First-principles data

Crystal  Space group  System  experiment  Theory  Remark  Result
amorphous Si2N2O with 1.7 NH2, 3.4 OH and 3.4 NH per nm²  -  reaction N-H* + AsH3 → N-AsH2* + H2, 1.18 nm² cell  -  rev-vdW-DF2//r2SCAN+rVV10  not checked against measurements; its edge-sharing tetrahedra may be unusually reactive; one patch of a glass that a learned potential made; the slab has a lower form  reaction energy (from the separated reactants to the adsorbed products) 0.39 eV; reaction energy (from the separated reactants to the separated products) 0.39 eV; desorption energy of the gaseous product 0.00 eV
Ta  No. 229  glide on (110) with slip vector 1/2[1-11], under 2% compressive biaxial strain in the plane  -  RPBE on r2SCAN geometries  not checked against measurements  unstable stacking fault energy (relaxed only along the normal) 680 mJ/m²
clean W(110) surface  -  full inhibitor layer of 1-hexene (bound by BuCHCH2 → C6H11* + ½ H2), 1.48 nm² cell, 3.4 molecules per nm²  -  RPBE//r2SCAN+rVV10  r2SCAN+rVV10 missed its lab check on layers' densities and losses  mean reaction energy per molecule 0.09 eV; reaction energy of putting back the most weakly held molecule 0.90 eV
InGaZnO4 in a low-density amorphous state at 5.53 g/cm³  -  O atom (bonded to 3 In; 2.77 Å from the defect) at an O vacancy holding two H (charge +2; as one H on metal and a hydroxyl; the missing O was bonded to 1 In, 1 Ga and 1 Zn; nearest metals Zn at 1.9 Å, In at 2.1 Å, Ga at 2.7 Å, Zn at 3.4 Å and Zn at 3.4 Å)  -  HSE06 on r2SCAN geometries  such values missed their lab check; a learned potential made the glass  quadrupole coupling C_Q of ¹⁷O 4.64 MHz
loss of one F atom from adsorbed SiH2F to the Mo(110) surface, leaving SiH2* and F*  -  -  -  harmonic transition-state theory on optB88-vdW//rev-vdW-DF2  the same calculation in rev-vdW-DF2 missed its lab check on barriers  log10 of the forward rate constant in s⁻¹ (200 °C) 4.2; log10 of the forward rate constant in s⁻¹ (300 °C) 5.6; log10 of the forward rate constant in s⁻¹ (400 °C) 6.6; log10 of the backward rate constant in s⁻¹ (300 °C, per site at unit coverages) 6.6
near-interfacial V_O defect with one H atom added, a-SiO2 on a-InGaZnO4, model #2  -  1.7 Å into the amorphous SiO2 from interface 1  -  HSE  one site in one model; shallow levels aren't counted; the passivant doesn't stay bonded at the defect; includes a wider rearrangement of the stack; its depth differs with its charge  stable charge with the Fermi level at the VBM of amorphous InGaZnO4 3 e; stable charge with the Fermi level at the CBM of amorphous InGaZnO4 -1 e
AlClF2/IrAl(110) with mixed Al/Ir termination  -  -  -  r2SCAN+rVV10//rev-vdW-DF2  the same calculation in rev-vdW-DF2 missed its lab check on binding energies  harmonic free energy of adsorption at 10 Pa (200 °C) -1.12 eV; harmonic free energy of adsorption at 10 Pa (300 °C) -0.85 eV; harmonic free energy of adsorption at 10 Pa (400 °C) -0.59 eV
diamond cubic Si  No. 227  substitutional tin paired with an interstitial sodium atom, charge +1, atom: Sn with 4 Si at 2.52 to 2.62 Å and 1 Na at 2.83 Å, part of the defect  -  r2SCAN ΔSCF  such values missed their lab check, which had only other elements; one k-point can split like atoms by about 0.3 eV  core-level Sn 3d binding-energy shift (relative to Sn on Si's site at charge 0) 0.39 eV; initial-state part of the Sn 3d shift (relative to Sn on Si's site at charge 0) 0.41 eV; final-state (screening) part of the Sn 3d shift (relative to Sn on Si's site at charge 0) -0.02 eV
atomic F adsorbed on hydroxylated wurtzite ZnO(10-10), with 3.0 terminal OH, 3.0 bridging OH and 3.0 H2O per nm²  -  coverage 0.75 per nm²  -  rev-vdW-DF2//r2SCAN+rVV10  not checked against measurements; a self-trapped state could be lower; the gap nearly closes, so it's sensitive to the cell and method  adsorption energy (negative if bound) -2.23 eV; adsorption energy (against half a free F2 molecule) -1.06 eV
hfac* + H2O* → Hhfac* + OH* on Ir(111)  -  Hhfac: hexafluoroacetylacetone (enol), hfac: hexafluoroacetylacetonate  -  optB88-vdW//rev-vdW-DF2  the same calculation in rev-vdW-DF2 missed its lab check; a lower minimum lies just before the saddle; the top lies below the separated reactants or products  activation barrier from the separately adsorbed reactants 0.10 eV
gaseous WCl3Br2  -  name: dibromotrichlorotungsten  -  binary-encounter-Bethe (BEB) theory on Hartree-Fock orbitals with an ωB97M-V threshold  not checked against measurements; its ionization threshold is unsure; Hartree-Fock's electronic state may differ from DFT's  total electron-impact ionization cross section at 10 eV 0.0972 Å²; total electron-impact ionization cross section at 12 eV 0.356 Å²; total electron-impact ionization cross section at 15 eV 2.49 Å²; total electron-impact ionization cross section at 20 eV 7.62 Å²; total electron-impact ionization cross section at 30 eV 14.2 Å²; total electron-impact ionization cross section at 50 eV 19.3 Å²
O9Ti5  No. 2  -  volume = 10.61 Å³/atom (diffraction)  rev-vdW-DF2  open d shells are described poorly without a U  volume 11 Å³ per atom
gaseous NI  -  name: nitrogen monoiodide  -  binary-encounter-Bethe (BEB) theory on Hartree-Fock orbitals with an ωB97M-V threshold  not checked against measurements; its ionization threshold is unsure  total electron-impact ionization cross section at 70 eV 6.42 Å²; total electron-impact ionization cross section at 100 eV 6.04 Å²; total electron-impact ionization cross section at 200 eV 4.58 Å²; total electron-impact ionization cross section at 500 eV 2.60 Å²; total electron-impact ionization cross section at 1000 eV 1.55 Å²
zinc-blende AsGa  No. 216  fluorine substitutional on arsenic, charge +1, spin 1/2, about Cs symmetry, nucleus: Ga with 4 As at 2.45 to 2.47 Å, 4.06 Å from the atom with the most spin  -  r2SCAN on HSE06 geometries  this charge is never the stable one  net spin on the atom (in its Voronoi cell) 0.021 electrons
amorphous SiO2 surface bearing 4.1 OH groups per nm²  -  reaction [C2H3O2]* + MoOCl4 → Cl* + [C2H3O2]MoOCl3 at a full inhibitor layer of acetic acid (bound by AcOH + OH* → C2H3O2* + H2O; 3.4 per nm²), 1.45 nm² cell, gas at 10 Pa  -  transition-state theory on rev-vdW-DF2//r2SCAN+rVV10  not checked against measurements; an unconfirmed saddle; one patch of a glass that a learned potential made; the slab has a lower form; with estimated vibrations  Arrhenius activation energy of the reaction from the adsorbed state (400 °C) 1.77 eV; log10 of the rate constant of the reaction from the adsorbed state in s⁻¹ (400 °C) -0.1; log10 of the reverse rate constant in s⁻¹ (400 °C) 4.7; log10 of the reaction probability per collision (400 °C) -11.4
wurtzite GaN with B on 2.08% of the cation sites  -  stress-free, one quasi-random Ga47BN48 cell  -  r²SCAN  the same calculation in r2SCAN+rVV10 missed its lab check  optical permittivity perpendicular to c 5.37; optical permittivity along c 5.54
CH3C(CH2)NC(CH3)NC(CH2)CH2* + O* → CH3C(CH)NC(CH3)NC(CH2)CH2* + OH* step on the (111) surface of Cu  -  -  -  RPBE//rev-vdW-DF2  -  activation barrier from the separately adsorbed reactants 0.72 eV
organosilicate glass (SiCOH) with two methyl groups to three Si (modelled as Si27C18O45H54)  -  reaction Si-CH3 + NH3 → Si-NH2 + CH4 of one molecule with one Si-CH3 bond, lowest found in a search over such bonds  -  rev-vdW-DF2 on r2SCAN+rVV10 geometries  the same calculation in r2SCAN+rVV10 missed its lab check on reaction energies; the glass is a bond-switching model  reaction energy (from the free gas and the empty glass, with the by-product removed to the gas, negative if favourable) -0.76 eV
Pt2Sn3  No. 194  r2SCAN structure  -  r2SCAN + Boltzmann transport with a constant mean free path  this method missed its lab check; the bands' parts of the mean Hall coefficient nearly cancel, so unequal scattering could change even its sign; so anisotropic that a polycrystal's value can lie far from the mean  apparent carrier density from the size of the mean Hall coefficient at 295 K 27.9 ×10²² cm⁻³; Hall mobility at 295 K per nm of mean free path 0.150 cm²/(V s)
SiF2I2 adsorbed on Si-terminated CoSi2(111)  -  -  -  optB88-vdW//rev-vdW-DF2  the same calculation in rev-vdW-DF2 missed its lab check  adsorption energy (negative if bound) -0.59 eV; formation energy (against HF(g), SiH4(g), HI(g) and H2(g)) -4.49 eV
bare Co(0001)  -  surface Co atom (bonded to 9 Co, and to Cl of the adsorbate; 0.1 Å above the adsorbate-free surface's top heavy atom; one of 6 alike) beside reacted Cl2 (split into 2 × Cl (on Co)), coverage 1.19 per nm²  -  r2SCAN on r2SCAN+rVV10 geometries  other products may be lower  Bader charge of Co (ground state) 0.12 e; Bader charge of Co (with the core hole, counting its charge) 0.00 e; local spin moment of Co (ground state) 1.83 μB; local spin moment of Co (with the core hole) 0.51 μB; range of the initial-state Co 2p3/2 shifts over the like atoms (highest less lowest) 0.07 eV
Cl impurity at the coincidence interface of (111)-oriented Rh and (0001)-oriented Ti  -  substituting for Rh 1.0 Å from the interface plane, one solute atom per 1.00 nm², matched at 16:13 surface cells, rotated by 13.9°, Ti strained by 1.6% and 1.6%  -  r²SCAN  not checked against measurements; an idealized interface, with no sites tried inside the Ti; a lower, rearranged form isn't counted  segregation energy from a substitutional site in bulk Rh (negative if bound) -0.68 eV
Ru(0001), with a quarter layer of O in hcp hollows (2×2)  -  C atom (bonded to H, 2 C and Ru, and to Ru of the surface) of intact adsorbed RuCp2, coverage 0.99 per nm²  -  PBEsol ΔSCF on r2SCAN+rVV10 geometries  its lab check passed, but had no case like this  core-level C 1s binding energy (from the Fermi level, calibrated to one measured line) 284.62 eV
amorphous HfO2 sandwiched between TiN(001) electrodes with 5.2 additional O atoms/nm²  -  O atom (bonded to 1 Ti at 1.74 Å and 1 Hf at 2.12 Å with an angle of 151°; 1.7 Å from the defect's centre; 1.9 Å into the amorphous HfO2 from the electrode's outer plane) at a Ti vacancy (in the electrode's outer plane) in a stack  -  PBEsol ΔSCF on r2SCAN geometries  atoms' shifts narrowly missed their lab check; one small model of the interface; the stack has a lower, rebuilt form; atoms move off their sites; the shift's zero is unsure by a few tenths of an eV  core-level O 1s binding-energy shift (relative to the mean line 3 to 5.5 Å from the metal in the amorphous HfO2 without the defect) -0.72 eV; initial-state part of the O 1s shift (relative to the mean line 3 to 5.5 Å from the metal in the amorphous HfO2 without the defect) -0.11 eV; final-state (screening) part of the O 1s shift (relative to the mean line 3 to 5.5 Å from the metal in the amorphous HfO2 without the defect) -0.61 eV